DFT results

[PET-OMat-S (machine-learned potential)] Bi2InN3 in P-3m1: formation energy = 0.60 eV/atom
[LDA] 1T-PtSe2 in P-3m1, at 1 GPa: density of states within about 0.2 eV of the Fermi level = 0.253 states/eV per atom
[LDA] ordered Ba0.5Sr0.5TiO3 in Fm-3m: lattice constant a = 7.812 Å, density = 5.806 g/cm³, mean distance to the nearest neighbour = 2.115 Å, shortest distance from Ti to its first shell of neighbours = 1.953 Å, longest distance from Ti to its first shell of neighbours = 1.953 Å
[r2SCAN+rVV10] Cr2SbTe in P-6m2, +2.4% biaxial strain in the (0001) plane, other dimensions held: net magnetic moment = 1.76 μB/atom
[PBE] Pt3Pd5Ge8 in Pm: theoretical band gap = 0.00 eV
[PBE] ordered Ta0.5Nb0.5P in P-6: volume = 18.1 Å³/atom
[LDA] ordered Zr0.5Ti0.5O2 in R-3m: theoretical smallest direct gap = 1.777 eV; vs experimental value: Zr0.5Ti0.5O2 (alloy, Pbcn): band gap = 3.65 eV (diffuse reflectance at room temperature)
[PBE] Sr2AlNbO6 in P4/mmm, with the lattice vectors of Sr2RuNbO6: mean distance to the nearest neighbour = 2.129 Å, mean distance from the Al site to its 6 nearest neighbours = 2.011 Å
[RPBE] ordered Ba2NCl0.2Br0.8 in R-3m: theoretical band gap = 1.11 eV
[LDA] InNbO4 in P-4m2, pressure: 2 GPa: hole mass (harmonic mean over directions) = 1.533 m_e
[GFN1-xTB (tight binding)] willemite-II Si3N4, (001) biaxial strain, ε = +3%: volume = 10.7 Å³/atom; vs experimental value: unstrained Si3N4 (P63/m): volume = 10.40 Å³/atom (295 K, diffraction)
[HSEsol] Hg5S3Se2 in R3m: theoretical band gap = 0.00 eV
[PBE+D3(BJ)] SnPbS4 in P3m1: theoretical smallest direct gap = 0.703 eV
[PBE] rutile MoO2 in P4_2/mnm: net magnetic moment = 0.67 μB/atom
[PBE] GeSi2O6 in C222, at 12 GPa (remark: doubtful): hole mass (harmonic mean over directions) = 2.247 m_e
[r2SCAN] rutile HfO2: bulk modulus = 236 GPa; vs experimental value: HfO2 (PbCl2 type, Pnma): bulk modulus = 340 GPa
[PBEsol] CdS, free-standing 2D crystal (remark: doubtful): theoretical smallest direct gap = 2.164 eV
[r2SCAN+rVV10] BAs in P63/mmc, -1% biaxial strain in the (0001) plane: lowest optical phonon at the zone centre (negative if imaginary) = 27.30 cm⁻¹
[r2SCAN+D3(BJ)] ordered BeI1.25Br0.75 in P1, (001) biaxial strain, ε = -1%: theoretical band gap = 4.73 eV
[PBE+U] LiBaTiBiO6 in F-43m, pressure: 12 GPa (remark: doubtful): hole mass (harmonic mean over directions) = 1.286 m_e
[PBEsol] PbI2 in P4_2/mnm: theoretical band gap = 1.87 eV; vs experimental value: PbI2 (2H, P-3m1): band gap = 2.55 eV (single crystal, 4.5 K, extrapolated from n = 2, 3 exciton lines, E perpendicular to c, exciton series limit)
[PBE] high quartz (SiO2), [0001] axis strained uniaxially by +0.5%: mean transverse strain = -0.204 %
[r2SCAN] W7Co in C2/m, with the lattice vectors of W7Mo: density of states within about 0.2 eV of the Fermi level = 0.466 states/eV per atom, spin polarisation near the Fermi level = -6.02 %, largest spin moment on one atom = 1.938 μB
[PBEsol] ordered Ta0.25Nb0.75N in Pmm2: density of states within about 0.4 eV of the Fermi level = 0.509 states/eV per atom
[r2SCAN] CuMnZr2F11 in C2/m: largest spin moment on one atom = 4.640 μB
[PBEsol] ordered PdGe0.5Si0.5 in P2_1, (001) biaxial strain, ε = +1.2%: density of states within about 0.2 eV of the Fermi level = 0.316 states/eV per atom, energy relative to the unstrained cell = 1.695 meV/atom, mean in-plane stress, positive in tension = 1.560 GPa
[r2SCAN] Ge4Si in I-4m2 (remark: without LO-TO splitting): highest zone-center phonon frequency = 404 cm-1
[PBE+U] K3Mn2F9 in P1: volume = 16.7 Å³/atom
[PBE] ordered Ba0.5Ca0.5HfO3 in I-42m, with the lattice vectors of SrCaHf2O6: mean electron effective mass = 1.17 m_e
[PBEsol+D3] ordered Ga1.5Al0.5O3 in Cm, [010] axis strained uniaxially by -1.6%: theoretical band gap = 2.32 eV; vs experimental value: Ga1.5Al0.5O3 (alloy, monoclinic beta, C2/m): band gap = 5.15 eV (film, XPS energy loss onset)
[PBEsol] CdZn3SSe3 in R3m, -2% uniaxial strain along [1-100]: theoretical band gap = 0.98 eV
[MACE-MPA-0+D3(BJ) (machine-learned potential)] ordered Hf0.5Zr0.5O2 in P-4m2, (001) biaxial strain, ε = +3.6%: lowest optical phonon at the zone centre (negative if imaginary) = -82.26 cm⁻¹